Simulation summary

Calculations on MgMnSe2 (Cm, monoclinic) with PET-OMat-S (machine-learned potential) (remark: not the ground state) yield a mean atomic volume of 26.3 Å^3/atom.
With optB88-vdW, we obtain for CuInSiS4 (I-4, tetragonal) a mean atomic volume of 22.1 Å^3/atom.
Calculations on Hf3NbCN3 (Pm-3m, cubic) with DFT-r2SCAN yield a mean atomic volume of 11.5 Å^3/atom.
With BEEF-vdW, we obtain for Rb2Sc2F4Br3Cl (I4mm, tetragonal) a mean atomic volume of 26.2 Å^3/atom.
Calculations on Cu2In3 (P-3m1, trigonal) with DFT-PBEsol yield a mean atomic volume of 18.9 Å^3/atom.
Calculations on AgSn5 (Cmmm, orthorhombic) with DFT-PBEsol yield a mean atomic volume of 24.7 Å^3/atom.
With WC, we obtain for CdIn4P4S (R3m, rhombohedral) a mean atomic volume of 25.8 Å^3/atom.
Calculations on Fe6IrRh2Au3 (C2/m, monoclinic) with DFT-HSE06 yield a mean atomic volume of 14.5 Å^3/atom.
With optPBE-vdW, we obtain for Ti3Ir2NiGa3 (P-62m, hexagonal) a mean atomic volume of 15.0 Å^3/atom.
Calculations on Al3BP3Sb (P3m1, trigonal) with DFT-PBEsol yield a mean atomic volume of 19.9 Å^3/atom.
With PET-OMat-S (machine-learned potential), we obtain for ordered Mg0.5Hg0.5Se (I-42d, tetragonal) (-2% uniaxial strain along [001]) a mean atomic volume of 28.7 Å^3/atom.
With DFT-r2SCAN, we obtain for Sc2Co3PtAg2 (Fmmm, orthorhombic) a mean atomic volume of 15.1 Å^3/atom.
Calculations on Ca2Pb3O8 (C2/m, monoclinic) (at 10 GPa) with r2SCAN+rVV10 yield a mean atomic volume of 13.9 Å^3/atom.
With DFT-HSE06, we obtain for LaPt2Zn3 (P6/mmm, hexagonal) a mean atomic volume of 18.4 Å^3/atom.
With DFT-PBEsol, we obtain for HfPdNi (I4mm, tetragonal) a mean atomic volume of 15.1 Å^3/atom.
Calculations on CsP3 (I4/mcm, tetragonal) with r2SCAN+D3(BJ)-ATM yield a mean atomic volume of 36.7 Å^3/atom.
In the lab, unstrained NbPO5 (P4/n) shows a volume of 11.97 Å³/atom (298 K, diffraction). Calculations on high-temperature tetragonal NbPO5 (+0.8% biaxial strain in the (100) plane) with SevenNet-0+D3(BJ) (machine-learned potential) yield a mean atomic volume of 12.5 Å^3/atom.
With DFT (LDA), we obtain for SiGe4C (P3m1, trigonal) (at 6 GPa) a mean atomic volume of 16.9 Å^3/atom.
Calculations on Tl3Ga3S3Te2Se (P31m, trigonal) with rVV10 yield a mean atomic volume of 29.0 Å^3/atom.
Measurements on unstrained SiC (P63mc) find a volume of 10.34 Å³/atom (diffraction). With PET-MAD-S 1.6 (machine-learned potential), we obtain for wurtzite SiC (+1.6% biaxial strain in the (11-20) plane) a mean atomic volume of 10.7 Å^3/atom.
With DFT-r2SCAN, we obtain for Pb2ZnSSe2 (Imm2, orthorhombic) a mean atomic volume of 27.7 Å^3/atom.
As measured, Al2Cu (I4/mcm) has a volume of 14.96 Å³/atom (diffraction). With DFT (LDA), we obtain for khatyrkite (Al2Cu) a mean atomic volume of 14.1 Å^3/atom.
With HISS, we obtain for Zr5Mo (C2/m, monoclinic) a mean atomic volume of 22.2 Å^3/atom.
Calculations on SiN2 (Pa-3, cubic) (+1.2% biaxial strain in the (001) plane) with DFT-PBEsol yield a mean atomic volume of 7.4 Å^3/atom.